Pb3SeO6 (P21/m) | DFT-LDA | calculated lowest direct band-gap energy E_dir: 2.204 eV
RbScTi2O6 (I-42m) | DFT (r2SCAN) | calculated lowest direct band-gap energy E_dir: 2.319 eV
rhombohedral Al4C3 (R-3m), (0001)-plane biaxial strain: +3% | DFT (r2SCAN) | calculated lowest direct band-gap energy E_dir: 2.272 eV
zinc-blende ZnSe (F-43m) | HSE06@PBE | calculated lowest direct band-gap energy E_dir: 2.559 eV; vs measured: band gap = 2.7 eV (zincblende, 298 K)
ScIn2GaN4 (Cm), (001)-plane biaxial strain: -1% | hybrid DFT (HSE06) | calculated lowest direct band-gap energy E_dir: 2.107 eV
demicheleite-(Cl) (BiSCl), +3% strain along the [010] axis, no transverse cell relaxation | PBE+D3 | calculated lowest direct band-gap energy E_dir: 1.765 eV; vs measured: unstrained BiSCl (Pnma): band gap = 1.89 eV (experimental value quoted from Springer Materials)
CdZn3S4 (Amm2) | HSE06@PBE | calculated lowest direct band-gap energy E_dir: 2.934 eV; vs measured: Cd0.25Zn0.75S (alloy, P63mc): band gap = 3.2 eV (film, optical absorption)
SnSSe (P2/m) | B3LYP | calculated lowest direct band-gap energy E_dir: 2.138 eV